Computed values

When a sheet of BN in P-6m2 (2 layers) is calculated with HSE06@PBE, the calculated bandgap is 5.72 eV. Experiment gives BN (P-6m2) an optical gap of 5.83 eV (film, 1 layer, UV-vis absorption).

When Sr2CuO3 in Immm is calculated with PET-MAD-S 1.6 (machine-learned potential), the volume is 14.5 A^3/atom. As measured, Sr2CuO3 (Immm) has a volume of 14.54 Å³/atom (diffraction).

When tetragonal ordered Ga0.8Al0.2P in I-4m2 is calculated with DFT-PBEsol, the hole effective mass (harmonic mean over directions) is 0.235 m₀, the modulus of rigidity (Hill average) is 51.46 GPa, the Young's modulus (Voigt–Reuss–Hill average) is 128.6 GPa, the C11 is 163.0 GPa and the C12 is 31.39 GPa.

We ran DFT-r2SCAN on LaFe4P12 in Im-3 and found that its mean density of states in a window of roughly ±0.4 eV centred on E_F is 0.285 states/eV per atom.

When tetragonal ordered Mo0.5W0.5Se3 in P4cc is calculated with PBE+D3(BJ), the formation energy is -0.07 eV/atom.

When the monoclinic ordered Ge0.25Si0.75 (0 1 0) surface in P21/m (d_slab = 5.8 Å, hydrogen termination) is calculated with DFT-PBE, the nucleus-to-nucleus film thickness excluding hydrogen atoms is 3.960 angstrom and the shortest distance between non-H atoms is 2.353 angstrom.

When I substituting for Se (site 7 of 7) in BaGa4Se7 in Pc (1 in 14) is calculated with PBE+D4 (remark: doubtful: it includes the strain energy of another functional's geometry), the substitutional energy is 1.19 eV.

We ran DFT (LDA) on tetragonal ordered Ga0.5Al0.5N in P-4m2 and found that its lattice parameter along the a axis is 3.119 angstrom, its lattice constant c is 8.789 angstrom, its mass per unit volume is 4.844 g cm⁻³, its average nearest-neighbor distance is 1.901 angstrom and its average distance d_avg from N to the 4 nearest atoms is 1.908 angstrom.

When trigonal SnSi5 in P3m1 is calculated with DFT-PBE, the modulus of rigidity (Hill average) is 51.13 GPa, the Young's modulus (Voigt–Reuss–Hill average) is 124.9 GPa, the C11 is 147.8 GPa, the C12 is 40.28 GPa, the C13 is 33.40 GPa and the C33 is 163.0 GPa.

We ran DFT-PBEsol on the (11-20) surface of InAl2P2As in P3m1 (6.0 Å film) and found that its average nearest-neighbor distance is 2.387 angstrom, its vertical distance between the film's topmost and bottommost nuclei is 4.646 angstrom and its minimum interatomic distance is 2.319 angstrom.

When the (111) surface of Au in Fm-3m (9.6 Å film) is calculated with DFT-r2SCAN, the electron work function is 5.21 eV. When it is measured, the work function is 5.31 eV ((111) face).

We ran DFT-r2SCAN on tetragonal BaSrZrTiO6 in I-4 (remark: doubtful) and found that its CBM effective mass is 0.70 m₀.

When trigonal ordered Ta0.75Nb0.25Cr2 in P3m1 is calculated with MACE-MPA-0 (machine-learned potential), the modulus of rigidity (Hill average) is 75.54 GPa, the Young's modulus (Voigt–Reuss–Hill average) is 203.0 GPa, the maximum phonon frequency at Γ (simulation cell) is 260.5 1/cm, the mixing energy relative to TaCr2 and NbCr2 in the P63/mmc structure is 1.821 meV/atom, the ν_H is 0.344 and the speed of sound (longitudinal, polycrystalline) is 5.524 km/s.

When an As substitutional on P (AsP) in Nb2CP MAX phase (1 out of 8) is calculated with DFT-r2SCAN, the lattice parameter along the a axis is 3.311 angstrom, the lattice constant c is 11.58 angstrom, the average of the 6 shortest interatomic distances from the doping site is 2.631 angstrom and the atomic volume change ΔΩ/Ω_0 is 0.687 %.

We ran HSE06@PBE on the tetragonal HfGeO4 (0 0 1) surface in I41/a (film 10.4 angstroms in thickness) and found that its calculated lowest direct bandgap is 5.824 eV.

We ran DFT-r2SCAN on the orthorhombic ordered In0.5Al0.5P (1 1 0) surface in Pmc21 (film 10.4 angstroms in thickness) and found that its surface energy is 0.75 J m⁻².

We ran DFT-r2SCAN on the hexagonal ZrWN2 (11-20) surface in P-6m2 (film 5.5 angstroms in thickness) and found that its mean density of states in a window of roughly ±0.2 eV centred on E_F is 0.192 states/eV per atom.

We ran DFT-PBEsol on a neutral Si vacancy (site 1 of 3) in TaSi3C4 in Cm (24-atom cell, from the pure elements) and found that its E_form is 2.10 eV.

We ran HSE03 on a Zn substitutional on In (ZnIn) in tetragonal CuIn2O4 in I41/amd (1 out of 8) and found that its total magnetic moment per cell is 5 Bohr magnetons and its largest on-site spin moment is 0.855 Bohr magnetons.

We ran DFT-PBEsol on hexagonal MnCoGe in P63/mmc and found that its lattice parameter along the a axis is 4.023 angstrom, its lattice constant c is 5.028 angstrom, its mass per unit volume is 8.787 g cm⁻³, its average nearest-neighbor distance is 2.387 angstrom and its minimum interatomic distance is 2.323 angstrom. As measured, MnCoGe (P63/mmc) has a = 4.067, c = 5.284 Å (neutron diffraction).

We ran DFT-PBE on cubic CuAu7 in Fm-3m and found that its mean density of states in a window of roughly ±0.4 eV centred on E_F is 0.300 states/eV per atom.

When the orthorhombic InGa2Sb3 (0 1 0) surface in Imm2 (film 6.7 angstroms in thickness) is calculated with DFT-PBE, the electron affinity (EA) is 4.49 eV.

When the hcp Ir (10-10) surface in P63/mmc (film 11.8 angstroms in thickness) is calculated with vdW-DF-C09, the surface energy is 3.44 J m⁻².

When neutral Al on the Cu site (AlCu) in monoclinic AlCu in C2/m (periodic cell with 36 atoms) is calculated with DFT-PBE (remark: doubtful), the mean density of states in a window of roughly ±0.4 eV centred on E_F is 0.339 states/eV per atom.